DFT results

Zn₃SeTeS (space group Cc, #9) by DFT-PBEsol (remark: doubtful) => mean electronic relative permittivity 7.645, long-wavelength refractive index (mean over directions) 2.765
Cu2GeCl6 (space group R-3), on the lattice of Cu2SnCl6 by HSE06+D3 (remark: without LO-TO splitting) => highest zone-center phonon 300 cm⁻¹
lanthanum nickel oxide (LaNiO₂) (space group P4/mmm, #123), under biaxial strain of -3% in the (100) plane, other dimensions fixed by WC => density of states within about 0.2 eV of the Fermi level 0.315 states/eV per atom, mean Fermi velocity 5.018 10⁵ m/s, largest spin moment on one atom 0.000 μB
La₃Te₂S (space group P-3m1, #164) by DFT-r2SCAN => resistivity from phonons at 300 K (in the basal plane) 50.92 μΩ cm, resistivity from phonons at 300 K (along c) 38.42 μΩ cm, electron-phonon coupling constant λ 0.453, electrons' mean free path at 300 K 4.315 nm
thallium indium sulfide (TlInS) (space group P3m1, #156) by MS2 (remark: doubtful) => density of states within about 0.4 eV of the Fermi level 0.227 states/eV per atom
In₂CdSiAsP₃ (space group Cm, #8) by DFT-PBEsol => hole mass (harmonic mean over directions) 0.220 m_e, shear modulus (Hill average) 33.74 GPa, Young's modulus (Hill average) 87.25 GPa, highest zone-centre vibration of the computed cell 450.5 cm⁻¹, energy of mixing from CdIn2SiAs4 and CdIn2SiP4 in the I-42m structure 2.993 meV/atom, Poisson's ratio (Hill average) 0.293
Ti₃Ni₃In₂Ga intermetallic (space group Amm2, #38) by DFT-PBEsol => density of states within about 0.4 eV of the Fermi level 0.688 states/eV per atom, shear modulus (Hill average) 57.85 GPa, Young's modulus (Hill average) 152.9 GPa, highest zone-centre vibration of the computed cell 280.9 cm⁻¹, energy of mixing from TiNiGa and TiNiIn in the P-62m structure -1.494 meV/atom, Poisson's ratio (Hill average) 0.321
AlMo₂C MAX phase (space group P6₃/mmc, #194) by DFT-r2SCAN => formation energy -0.2 eV per atom
Mg4MnSe2Te3 (space group Imm2) by DFT-HSE06 (remark: not the ground state) => theoretical band gap 2.4 eV
strontium gallium silicide (SrGaSi) (space group P-6m2, #187) by DFT-r2SCAN => density of states within about 0.4 eV of the Fermi level 0.330 states/eV per atom
ordered MoPtSe₃.₅Te₀.₅ (space group P3m1, #156), using the Zr₂Pt₂Se₇Te cell parameters by r²SCAN+rVV10 (remark: doubtful: two programs disagree under rVV10) => density of states within about 0.4 eV of the Fermi level 0.366 states/eV per atom, spin polarisation near the Fermi level 78.09 %, largest spin moment on one atom 1.990 μB
Zn₄Cd₂SeS₅ (space group P1, #1), +3% strain along [001], no Poisson relaxation by DFT-PBEsol => theoretical smallest direct gap 1.300 eV
ordered Mg₀.₂Cd₀.₈S (space group I-4m2, #119) by DFT-HSE06 => theoretical band gap 2.4 eV
C54 TiSi2 (space group Fddd), -2.4% biaxial strain in the (001) plane by DFT-HSE06 (remark: without LO-TO splitting) => highest zone-center phonon 451 cm⁻¹
tantalum tungsten vanadium carbide (Ta₂WVC₄) (space group Amm2, #38) by DFT-r2SCAN => formation energy -0.2 eV per atom
ordered Cd₀.₂₅Hg₀.₅Zn₀.₂₅S (space group I-42m, #121) by DFT-HSE06 => theoretical smallest direct gap 1.363 eV
Pd2ZnAl (space group P4/mmm) by MS-B86bl => formation energy -0.8 eV per atom
rhodium iridium antimonide (Rh₂IrSb) (space group I4/mmm, #139), using the Rh₂CoSb cell parameters by DFT-HSE06 => density of states within about 0.2 eV of the Fermi level 0.912 states/eV per atom, mean Fermi velocity 2.751 10⁵ m/s
GaCsGeSeS₃ (space group P1, #1) by r²SCAN+D3(BJ)-ATM => mean electronic relative permittivity 5.065, long-wavelength refractive index (mean over directions) 2.251
gallium (space group R-3m, #166), under 3 GPa pressure by DFT-PBEsol => volume 21 Å³ per atom; vs measured: Ga (Cmcm) at ambient pressure: volume 18.63 Å³/atom (220 K, diffraction)
barium germanate (space group R-3, #148), +0.5% (11-20) biaxial strain by r²SCAN+D3(BJ) => mean electronic relative permittivity 3.845, long-wavelength refractive index (mean over directions) 1.961; vs measured: unstrained BaGeO3 (hexagonal): refractive index 1.678 (at 589 nm, least principal value)
Zr2AuAg (space group I4/mmm) by DFT-r2SCAN (remark: doubtful) => Drude plasma energy (mean over directions) 6.452 eV, Drude plasma energy (in the basal plane) 6.689 eV, resistivity times mean free path, ρλ (mean over directions) 6.967 10⁻¹⁶ Ω m², resistivity times mean free path, ρλ (in the basal plane) 6.279 10⁻¹⁶ Ω m²
MgTe (space group F-43m), +1.6% biaxial strain in the (001) plane by HSE06+BSE => refractive index at 589 nm with excitons 2.787
Cd₃SeC₃ (space group P-6m2, #187) by optB88-vdW => volume 17 Å³ per atom
SrO₄Br₂ (space group Ccce, #68), using the SrO₄Cl₂ cell parameters by r²SCAN+D3(BJ) (remark: without LO-TO splitting) => highest zone-center phonon 766 cm⁻¹
PtCaSiGe₂ (space group I4mm, #107), +2.4% (110) biaxial strain by DFT-PBEsol => volume 19 Å³ per atom
InSb-IV (space group Cmcm), +2.4% uniaxial strain along [001] by MACE-MPA-0 (machine-learned potential) (remark: doubtful: it relaxed to a cell whose proportions differ from the given one's by over 8%; without LO-TO splitting) => highest zone-center phonon 130 cm⁻¹; vs measured: unstrained InSb (zinc blende, F-43m): highest zone-centre phonon 180 cm⁻¹ (Raman spectroscopy)
SrGa2H6 (space group R3m) by GAM (remark: doubtful: it includes the strain energy of another functional's geometry) => formation energy 0.1 eV per atom
BaPt2As2 (space group I4/mmm) by DFT-PBEsol => resistivity times mean free path, ρλ (along c) 17.96 10⁻¹⁶ Ω m², Poisson's ratio (Hill average) 0.315, longitudinal speed of sound in a polycrystal 3.805 km/s, transverse speed of sound in a polycrystal 1.978 km/s, elastic Debye temperature 239.2 K
Ba2Cu3AgO4 (space group C2/m), at 4.5 GPa by DFT-HSE06 => longest distance from Ba to its first shell of neighbours 2.888 Å, change in volume -6.191 %
tellurium (space group P3₁21, #152), +4.5% shear, axes [0001] and [1-100] by DFT-HSE06 (remark: without LO-TO splitting) => highest zone-center phonon 159 cm⁻¹; vs measured: unstrained Te (trigonal, P3121): highest zone-centre phonon 140 cm⁻¹ (300 K, Raman scattering)
Ca2Ag3Sn (space group R-3m) by DFT-PBEsol => resistivity times mean free path, ρλ (along c) 12.07 10⁻¹⁶ Ω m²